Computed values

We ran MS0 on monoclinic Cs2Na3LiF6 (C2) (remark: doubtful: it includes the strain energy of another functional's geometry) and found that its ΔHf is -2.76 eV/atom.
When cubic TiRuIrAl (F-43m) is calculated with PET-OMat-S (machine-learned potential), the VRH shear modulus G is 121.0 GPa, the isotropic Young's modulus in the Voigt–Reuss–Hill (VRH) scheme is 306.0 GPa, the c11 is 388.3 GPa, the c12 is 130.2 GPa, the c44 is 116.0 GPa and the Poisson's ratio (Hill) is 0.264.
When orthorhombic NbRuNiCu (Pmmm) is calculated with DFT-r2SCAN, the ΔHf is -0.17 eV/atom.
When TiRh7 (Fm-3m) is calculated with PET-MAD-S 1.6 (machine-learned potential), the ΔHf is -0.36 eV/atom.
When orthorhombic Cr2Mn (Cmcm) is calculated with DFT (LDA), the electronic density of states near the Fermi level (within about 0.2 eV) is 1.296 states/eV per atom.
When rhombohedral CuGaSe2 (R-3m) is calculated with DFT-PBEsol, the volume per atom is 22.4 Å³ per atom. As measured, CuGaSe2 (I-42d) has a volume of 21.76 Å³/atom (293 K, diffraction).
When rhombohedral SnGe2Pb5 (R3m) is calculated with DFT-r2SCAN, the electronic density of states near the Fermi level (within about 0.2 eV) is 0.210 states/eV per atom.
When cubic Mg2GeSe4 (Fd-3m) is calculated with DFT-r2SCAN, the volume per atom is 23.1 Å³ per atom.